Computed values

According to PET-OMAD-S (machine-learned potential), stannite-type Ag2ZnSnS4 (at a pressure of 4.5 GPa) has an average volume per atom of 20.9 A^3/atom.
At the LDA level, wurtzite CdTe shows an average volume per atom of 33.1 A^3/atom. Measurements on CdTe (F-43m) find a volume of 34.01 Å³/atom (diffraction).
At the r2SCAN level, SnGeSeTe (Pmmm) (at a pressure of 1 GPa) shows an average volume per atom of 26.7 A^3/atom.
At the r2SCAN level, TaCo (P4/mmm) (remark: not the ground state) shows an average volume per atom of 14.5 A^3/atom.
At the OFR2 level, MgSn2As2 (R-3m) shows an average volume per atom of 23.4 A^3/atom.
At the BEEF-vdW level, hcp Y shows an average volume per atom of 32.6 A^3/atom. Experiment gives it a volume of 33.01 Å³/atom (diffraction).
At the PET-MAD-S 1.6 (machine-learned potential) level, SrSnO3 (Imma) (at 2.5 GPa) shows an average volume per atom of 13.1 A^3/atom. In experiments on SrSnO3 (Pnma) at ambient pressure, the volume is 13.13 Å³/atom (diffraction).
At the r²SCAN+rVV10 level, Sc2SeTe2 (R3m) (+1.2% biaxial strain in the (0001) plane) shows an average volume per atom of 28.4 A^3/atom.
According to rev-vdW-DF2, SiSe2 (Ibam) (-0.75% [100] uniaxial strain) (remark: doubtful: it relaxed to a cell whose proportions differ from the given one's by over 8%) has an average volume per atom of 27.6 A^3/atom. Measurements on unstrained SiSe2 (Ibam) find a volume of 28.25 Å³/atom (diffraction).
At the HSE06 level, BeCu2SiS4 (I-4) shows an average volume per atom of 16.8 A^3/atom.
At the WC level, Pb2ZrSnO6 (Pmm2) (-1% biaxial strain in the (001) plane) shows an average volume per atom of 14.1 A^3/atom.
At the PET-OMat-S (machine-learned potential) level, SrVMnP2 (I-4m2) shows an average volume per atom of 18.4 A^3/atom.
According to r²SCAN+D3(BJ), HfTiVTe6 (P3m1) has an average volume per atom of 27.6 A^3/atom.
According to r2SCAN, Ti4MoGa (P4/mcc) has an average volume per atom of 16.9 A^3/atom.
At the PBEsol level, Mg2CdZnTe4 (Pm) shows an average volume per atom of 32.2 A^3/atom.
According to r2SCAN, Mn6CN2 (P-31m) (at a pressure of 5 GPa) (remark: doubtful) has an average volume per atom of 9.8 A^3/atom.
According to MACE-MPA-0 (machine-learned potential), Ca2MgSbBi (Cmc21) has an average volume per atom of 30.8 A^3/atom.
At the PBEsol level, MoPt3Si2 (P4/mmm) shows an average volume per atom of 14.3 A^3/atom.
At the r2SCAN level, pyrite-type IrO2 shows an average volume per atom of 9.8 A^3/atom. When IrO2 (P42/mnm) is measured, the volume is 10.68 Å³/atom (diffraction).
At the WC level, KRb3Li4Te4 (I4mm) shows an average volume per atom of 31.2 A^3/atom.
At the PBEsol level, V5Cr3 (P4/mmm) shows an average volume per atom of 12.2 A^3/atom.
According to MACE-MPA-0 (machine-learned potential), La2RhGa4Ge2 (I4/mmm) has an average volume per atom of 21.8 A^3/atom.
According to PBEsol, NiTiO3 (R-3) has an average volume per atom of 9.9 A^3/atom.
According to OFR2, simple cubic BaBiO3 has an average volume per atom of 16.6 A^3/atom. Experiment gives BaBiO3 (C2/m) a volume of 16.51 Å³/atom (diffraction).